DFT results

Formula & Space group & Case & Functional & Remark & Result & experimental value \\
\hline
intermetallic IrRhCu$_{2}$ & P4mm & - & DFT (r2SCAN) & - & cell volume per atom 12.8 Å3/atom & - \\
tantalum oxide Ta$_{6}$O & C2/m & - & MACE-MPA-0 (machine-learned potential) & - & minimum optical phonon frequency ω$_{min}$ at the Γ point (imaginary modes negative) 88.64 1/cm & - \\
zinc tantalate (ZnTa$_{2}$O$_{6}$) & P4$_{2}$/mnm & uniaxial [001] strain of +1.5% & DD-r2SCANH & - & calculated direct band gap 5.021 eV & unstrained ZnTa2O6 (Pbcn): band gap 4.36 eV \\
barium copper sulfide BaCu$_{2}$S$_{2}$ & I4$_{1}$/amd & -1% isotropic strain within the (001) plane & hybrid DFT (HSE06) & - & calculated direct band gap 2.704 eV & unstrained BaCu2S2 (α, Pnma): band gap 2.3 eV \\
Cs2Te & Pnma & - & SCAN+rVV10 & - & cell volume per atom 51.4 Å3/atom & - \\
α-oxygen & - & at a pressure of 1.5 GPa & PBEsol+D3(BJ) & - & minimum optical phonon frequency ω$_{min}$ at the Γ point (imaginary modes negative) 144.0 1/cm & - \\
Ga2AlSbAs2 & C222 & - & DFT (PBEsol) & - & cell volume per atom 19.8 Å3/atom & - \\
CsZnBiF6 & P312 & -1% biaxial strain in the (10-10) plane & DFT (r2SCAN) & - & cell volume per atom 20.8 Å3/atom & - \\
COSe & R3m & - & r2SCAN+rVV10 & - & calculated electronic band gap 4.15 eV & - \\
WRuSiGe3 & Amm2 & - & DFT (r2SCAN) & - & DOS within ~0.2 eV of E$_{F}$ 0.584 states/eV per atom; direction-averaged ω$_{p}$ 4.143 eV; ρ$_{0λ}$ averaged over transport directions 11.76 10⁻¹⁶ Ω m² & - \\
Zr$_{2}$CTe & P6$_{3}$/mmc & - & DFT (PBEsol) & - & minimum optical phonon frequency ω$_{min}$ at the Γ point (imaginary modes negative) 93.90 1/cm; phonon resistivity ρ$_{ph}$ perpendicular to c at T = 300 K 13.62 μΩ-cm; phonon-limited resistivity along the c axis at 300 K 18.53 μΩ-cm; electron-phonon coupling parameter 0.159; electronic mean free path ℓ at 300 K 18.89 nm & - \\
intermetallic TiCuAl$_{2}$ & R3m & - & HISS & - & calculated electronic band gap 0.00 eV & - \\
Sc$_{2}$Rb$_{2}$F$_{4}$Br$_{3}$Cl & I4mm & - & DFT (PBEsol) & - & ε(0) 7.9 & - \\
Hf2TaN3 & C2/m & - & DFT (r2SCAN) & - & DOS within ~0.4 eV of E$_{F}$ 0.312 states/eV per atom & - \\
γ-copper monobromide & F$\bar{4}$3m & - & DFT (PBEsol) & - & cell volume per atom 21.8 Å3/atom & volume 23.09 Å³/atom (diffraction) \\
intermetallic TaW$_{4}$Nb & P$\bar{3}$m1 & - & DFT (PBEsol) & - & enthalpy of formation -0.08 eV atom⁻¹ & - \\
Hf4CN3 & P4/mmm & - & DFT (LDA) & - & DOS within ~0.2 eV of E$_{F}$ 0.259 states/eV per atom & - \\
intermetallic Pd$_{9}$AlIn$_{2}$ & Immm & under biaxial strain of +2.4% in the (001) plane, other dimensions fixed & DFT (r2SCAN) & - & DOS within ~0.4 eV of E$_{F}$ 0.490 states/eV per atom; total energy per atom referenced to zero strain 18.34 meV atom⁻¹; mean in-plane stress σ$_{∥}$ (positive = tensile) 7.315 GPa & - \\
intermetallic Mn$_{2}$Ni$_{3}$Ag & P4/mmm & - & MS1 & - & enthalpy of formation -0.09 eV atom⁻¹ & - \\
intermetallic Fe$_{2}$In$_{3}$ & P$\bar{3}$m1 & - & hybrid DFT (HSE06) & - & enthalpy of formation 0.12 eV atom⁻¹ & - \\
lanthanum rhodium hydride LaRhH$_{6}$ & R$\bar{3}$m & - & DFT (r2SCAN) & - & C13 38.85 GPa; C33 110.8 GPa; C44 39.23 GPa; ν (Hill average) 0.237; v$_{L}$ (polycrystal) 4.844 km s⁻¹; S-wave velocity of the polycrystalline material 2.844 km s⁻¹ & - \\
vanadium platinum silicide V$_{6}$PtSi & Pm$\bar{3}$ & - & DFT (r2SCAN) & - & calculated electronic band gap 0.00 eV & - \\
intermetallic HfIrRhIn & I$\bar{4}$m2 & - & DFT (r2SCAN) & doubtful & basal-plane Drude plasma energy ħω_p 1.870 eV & - \\
SrRu2Ge2 & I4/mmm & - & DFT (PBEsol) & - & ρ × λ parallel to the c axis 28.82 10⁻¹⁶ Ω m² & - \\